DFT results

ZrSi2 (Cmcm), +1.5% uniaxial strain along [100] / HSE06 (remark: without LO-TO splitting) / highest phonon wavenumber at q = 0 (without LO–TO splitting) 447 1/cm
Ag2Ni3In intermetallic (No. 166) / PBEsol (remark: without LO-TO splitting) / highest phonon wavenumber at q = 0 (without LO–TO splitting) 335 1/cm
Pt5Ga intermetallic (No. 65) / r2SCAN (remark: without LO-TO splitting) / highest phonon wavenumber at q = 0 (without LO–TO splitting) 189 1/cm
Na2ThAs2 (P-3m1), +2.4% biaxial strain in the (11-20) plane / HSE06 (remark: without LO-TO splitting) / highest phonon wavenumber at q = 0 (without LO–TO splitting) 190 1/cm
AlIn5Sb4As2 (No. 156) / r2SCAN (remark: without LO-TO splitting) / highest phonon wavenumber at q = 0 (without LO–TO splitting) 301 1/cm
K2Na2TiTe4 (potassium sodium titanium telluride) (No. 21), ε_biax = -2% in the (100) plane / r2SCAN (remark: without LO-TO splitting) / highest phonon wavenumber at q = 0 (without LO–TO splitting) 292 1/cm
InLuZn intermetallic (No. 189), cell parameters taken from MgLuZn / PBEsol (remark: without LO-TO splitting) / highest phonon wavenumber at q = 0 (without LO–TO splitting) 180 1/cm
MoSi2-type Au2Al (I4/mmm), -0.5% biaxial strain in the (001) plane / EAM (force field) (remark: without LO-TO splitting) / highest phonon wavenumber at q = 0 (without LO–TO splitting) 223 1/cm
BaCu2As2 (barium copper arsenide) (No. 123) / HSE06 (remark: without LO-TO splitting) / highest phonon wavenumber at q = 0 (without LO–TO splitting) 210 1/cm
cubic Cu3N, uniaxially strained by +3% along [111], zero transverse strain / MACE-MPA-0 (machine-learned potential) (remark: without LO-TO splitting) / highest phonon wavenumber at q = 0 (without LO–TO splitting) 566 1/cm [experiment: Cu3N (cubic anti-ReO3, Pm-3m): highest zone-centre phonon 629.1 cm⁻¹ (film, FTIR reflectivity and transmissivity)]
LaIrAl6 intermetallic (No. 123) / PBEsol (remark: without LO-TO splitting) / highest phonon wavenumber at q = 0 (without LO–TO splitting) 427 1/cm
NbF4 (I4/mmm), +2% uniaxial strain along [100], other dimensions held / r2SCAN+rVV10 (remark: without LO-TO splitting) / highest phonon wavenumber at q = 0 (without LO–TO splitting) 645 1/cm
Sc8Zr2ZnHg (I4/mmm) / PBEsol (remark: without LO-TO splitting) / highest phonon wavenumber at q = 0 (without LO–TO splitting) 224 1/cm
YNiSb (P63/mmc), on the lattice of YNiAs / PET-OMat-S (machine-learned potential) (remark: without LO-TO splitting) / highest phonon wavenumber at q = 0 (without LO–TO splitting) 326 1/cm
ordered Sc0.5In0.25Ga0.25N (No. 6), cell parameters taken from Sc2InAlN4 / PBEsol (remark: without LO-TO splitting) / highest phonon wavenumber at q = 0 (without LO–TO splitting) 660 1/cm
Ba2CdWO6 (I4/m) / SevenNet-l3i5 (machine-learned potential) (remark: without LO-TO splitting) / highest phonon wavenumber at q = 0 (without LO–TO splitting) 770 1/cm [experiment: Ba2CdWO6 (Fm-3m): highest zone-centre phonon 845 cm⁻¹ (powder, Raman)]
ordered Cs0.5Rb0.5KAuSb (No. 6), -1.5% (001) biaxial strain, out-of-plane dimension fixed / r2SCAN (remark: without LO-TO splitting) / highest phonon wavenumber at q = 0 (without LO–TO splitting) 179 1/cm
CAsO3 (No. 166) / rVV10 (remark: without LO-TO splitting) / highest phonon wavenumber at q = 0 (without LO–TO splitting) 1437 1/cm
BaMgF4 (barium magnesium fluoride) (No. 36) / PBEsol (remark: without LO-TO splitting) / highest phonon wavenumber at q = 0 (without LO–TO splitting) 494 1/cm
Zr3PtRh2Zn3 intermetallic (No. 189) / PBEsol (remark: without LO-TO splitting) / highest phonon wavenumber at q = 0 (without LO–TO splitting) 220 1/cm
33R-SiC (No. 160), ε_biax = -0.5% in the (11-20) plane / r2SCAN (remark: without LO-TO splitting) / highest phonon wavenumber at q = 0 (without LO–TO splitting) 978 1/cm [experiment: unstrained SiC (3-layer polytype, F-43m): highest zone-centre phonon 795 cm⁻¹ (Raman)]
Cu2InAlS4 (I-42m), -4.5% uniaxial strain along [001], other dimensions held / r2SCAN (remark: without LO-TO splitting) / highest phonon wavenumber at q = 0 (without LO–TO splitting) 476 1/cm
BiSc2SbO8 (No. 71) / PBEsol (remark: without LO-TO splitting) / highest phonon wavenumber at q = 0 (without LO–TO splitting) 711 1/cm
W3Te4 (tungsten telluride) (No. 176) / r2SCAN (remark: without LO-TO splitting) / highest phonon wavenumber at q = 0 (without LO–TO splitting) 206 1/cm